In experiments on unstrained TaSe2 (P63/mmc), the volume is 21.75 Å³/atom (diffraction). r2SCAN+D3(BJ) gives 6R-TaSe2 in R3m (-1% uniaxial strain along [11-20]) a volume of 21.8 Å³/atom. PET-MAD-S 1.6 (machine-learned potential) predicts that orthorhombic Ag₉Zn in #47 has a volume of 17.1 Å³/atom. PET-MAD-S 1.6 (machine-learned potential) predicts that rhombohedral cadmium metastannate (uniaxially strained by -1.2% along [1-100]) has a volume of 13.0 Å³/atom. DFT-r2SCAN predicts that orthorhombic SiGeO₄ in #65 has a volume of 8.5 Å³/atom.